Calculated properties

Cs2RbRhF6 (space group R-3, no. 148), +0.75% shear strain between [11-20] and [0001] by DD-r2SCANH → computed minimum direct band gap 8.071 eV
GeSiO4 (space group Cmmm, no. 65) by MS2 → computed minimum direct band gap 3.683 eV
Al2SiSe (space group I-42d) by HSE → computed minimum direct band gap 1.990 eV
B5N3PAs (space group Imm2), +1.5% shear strain between [001] and [100] by r2SCAN0 → computed minimum direct band gap 2.117 eV, E(ε) − E(0) 1.543 meV atom⁻¹, stress in shear 4.025 GPa
K3In2Br5 (space group I4/mmm, no. 139), +2.25% shear strain between [110] and [001] by r2SCAN+SOC → computed minimum direct band gap 2.031 eV
cubic BAs (space group F-43m, no. 216) by DD-r2SCANH → computed minimum direct band gap 3.993 eV [lab value: smallest direct gap 4.12 eV (zinc blende, 300 K, spectroscopic ellipsometry)]
Ag3VS2Se2 (space group Cmm2) by HSE → computed minimum direct band gap 1.831 eV, mh* (harmonic average over directions) 0.660 m₀
GaInAsSb (space group P3m1, no. 156) by PBE0+SOC (remark: doubtful: the k-mesh, or the interpolation on it, may be too coarse) → computed minimum direct band gap 0.738 eV